DFT results

Crystal	Symmetry	lab value	Theory	Average volume per atom [Å^3/atom]
BaRu2B2	I4/mmm	-	DFT (r2SCAN)	18.1
lithium nickel hydride LiNi₄H₅	I4/m	-	DFT (r2SCAN)	6.3
Cd₃Mg₇Se₂S₈	P3m1	-	DFT (r2SCAN)	24.1
HgMg₂BiNa₇TeO₁₂	C2	-	DFT (r2SCAN)	12.0
cadmium tin phosphide CdSnP₁₄	Pnma	-	DFT (r2SCAN)	22.6
Sb₄Te₃	R3̄m	volume 31.50 Å³/atom (293 K, diffraction)	r2SCAN+D4	32.4
terbium molybdenum nitride TbMoN₃	I4₁	-	DFT (r2SCAN)	13.5
rubidium copper selenide Rb₃Cu₅Se₅	C222₁	-	r2SCAN+rVV10	29.4